DFT results

With PBEsol, we obtain for a sheet of TaSn3Se8 (in-plane strain: +2%, biaxial) (remark: doubtful) a density of states within about 0.2 eV of the Fermi level of 0.255 states/eV per atom. Calculations on Ba2BiSbS6 (C2/m) (under uniaxial strain of +4.5% in the [100] direction) with PBE yield a longest distance from Bi to its first shell of neighbours of 2.831 Å and a mean transverse strain of -1.573 %. With PBE, we obtain for PdNi6AuIn4 (Pmm2) (ε_biax = +1.6% in the (001) plane) a theoretical band gap of 0.00 eV. Calculations on TiGeC2 (P63mc) (+1.6% (0001) biaxial strain, out-of-plane dimension fixed) with TASK yield a theoretical smallest direct gap of 1.991 eV. With PBEsol, we obtain for Pb2Si3C5 (R3m) a volume of 13.2 Å³/atom. With PBE+D3(BJ), we obtain for SbGaSe2Te (Cm) (ε_biax = -1.5% in the (100) plane) a volume of 25.2 Å³/atom. With PBEsol, we obtain for ScN (Fm-3m) (on the lattice of TiN) a bulk modulus of 428 GPa. Measurements on ScN (Fm-3m) find a bulk modulus of 221 GPa (powder, synchrotron XRD in a diamond anvil cell to 53.9 GPa). With PBE, we obtain for V2RuCoGe2 (Pmn21) a formation energy of -0.20 eV/atom. With r2SCAN, we obtain for aluminum phosphate (Pnma) a mean electron effective mass of 0.47 m_e. With PBE, we obtain for Ga2AlPAs2 (Imm2) (ε_biax = -1% in the (001) plane) a lowest optical phonon at the zone centre (negative if imaginary) of 78.20 cm⁻¹. Calculations on Zn3Al2Ge3N8 (Cmm2) (ε_biax = +2.25% in the (001) plane) with PBEsol yield a volume of 11.4 Å³/atom. With LDA, we obtain for NbIr3 (Pm-3m) (pressure: 7.5 GPa) a bulk modulus of 398 GPa. With r2SCAN, we obtain for Hf2ZrTiSi4 (Pm) a shortest distance from Ti to its first shell of neighbours of 2.627 Å and a longest distance from Ti to its first shell of neighbours of 2.804 Å. With PET-OMat-S (machine-learned potential), we obtain for NbMo3Se8 (P-6m2) (remark: doubtful: it includes the strain energy of another functional's geometry) a formation energy of -0.69 eV/atom. With r²SCANh, we obtain for ordered Sr0.75Ca0.25Se (Cmmm) (-2.4% (001) biaxial strain, out-of-plane dimension fixed) a theoretical band gap of 3.04 eV. With PET-OMAD-S (machine-learned potential), we obtain for Ba3W2O9 (R-3c) (sheared by +1.5% between the [1-100] and [0001] axes) an energy relative to the unstrained cell of 0.124 meV/atom and a shear stress of 0.189 GPa.